Simulation summary

Ga₃P₂Sb (#119) (at p = 3 GPa) was studied in DFT (PBEsol), where its atomic volume equals 22 A^3/atom.
Within DFT (PBEsol), Rb3AuC4N4 (R3c) is found to have an atomic volume of 22 A^3/atom.
Within BLYP+D3(BJ)-ATM, BeTe₄Zn₃ (#215) (under biaxial strain of -1.5% in the (001) plane) is found to have an atomic volume of 26 A^3/atom.
Within r2SCAN-L, CdAs₂ (cadmium diarsenide) (#98) is found to have an atomic volume of 26 A^3/atom.
Lu4Pd3PtBi4 (P-43m) was studied in HSE06 hybrid DFT, where its atomic volume equals 24 A^3/atom.
AsGa₂Ti₆ (#189) was studied in r2SCAN meta-GGA, where its atomic volume equals 16 A^3/atom.
Within SevenNet-0 (machine-learned potential), Ba₄Cu (#221) is found to have an atomic volume of 51 A^3/atom.
Within DFT (PBEsol), CaINSr (#164) is found to have an atomic volume of 24 A^3/atom.
Within DFT (PBEsol), AlCaF₆ (#225) is found to have an atomic volume of 16 A^3/atom.
Cs2Sn2Cl5I (Amm2) was studied in mBEEF, where its atomic volume equals 38 A^3/atom.
AuBr₆Zr (#2) was studied in rVV10, where its atomic volume equals 30 A^3/atom.
Within r2SCAN+rVV10, LiOSY (#129) is found to have an atomic volume of 16 A^3/atom.
Within PET-MAD-S 1.6 (machine-learned potential), MgB2C2 (Pnnm) (at 10 GPa) is found to have an atomic volume of 9 A^3/atom.
Within DFT (PBEsol), SrZrP2O8 (C2/m) is found to have an atomic volume of 14 A^3/atom.
Within SevenNet-0 (machine-learned potential), CuMn₅ (#65) (remark: doubtful: it relaxed to a cell whose proportions differ from the given one's by over 8%) is found to have an atomic volume of 11 A^3/atom.
IrNi₄PtRu₂Si₄ (#107) was studied in r2SCAN meta-GGA (remark: doubtful: the cells may be in different spin or electronic states, so their differences needn't come from the stated change), where its atomic volume equals 12 A^3/atom.
Within DFT (PBEsol), Cs₂F₆KLa (#225) is found to have an atomic volume of 23 A^3/atom.
As measured, PbPt3 (Pm-3m) has a volume of 16.71 Å³/atom (diffraction). L12 PbPt₃ was studied in HISS+SOC, where its atomic volume equals 17 A^3/atom.
AsBrCl₂ (#1) (at p = 4 GPa) was studied in PET-OMat-S+D3(BJ) (machine-learned potential), where its atomic volume equals 24 A^3/atom.
Within HSE06 hybrid DFT, Mn₂OSe (#122) (remark: not the ground state) is found to have an atomic volume of 19 A^3/atom.
Within SCAN+rVV10, Ca₂MgS₃ (#164) is found to have an atomic volume of 21 A^3/atom.
Within MACE-MPA-0 (machine-learned potential), Nb3CoAl3Ge2 (P-62m) is found to have an atomic volume of 15 A^3/atom.
H₂HfSe (#166) (under biaxial strain of -1% in the (0001) plane) was studied in rev-vdW-DF2, where its atomic volume equals 12 A^3/atom.
B₆MgTi₂ (#191) was studied in r2SCAN meta-GGA, where its atomic volume equals 9 A^3/atom.